First-principles data

* monoclinic LaLuTa2O8 (C2): PBE lattice parameter along the a axis 7.103 angstrom, lattice parameter b 11.21 angstrom, cell length c 5.124 angstrom
* AlGa3N4 (P3m1), S substituting for N (site 4 of 4), 1 in 16: PBEsol calculated largest energy gap near the Fermi level 1.794 eV, calculated HOMO-LUMO energy gap ΔEHL 0.000 eV; vs measured: AlGa3N4 (alloy, P63mc): band gap 3.95 eV (film, 106 nm, 300 K, spectroscopic ellipsometry)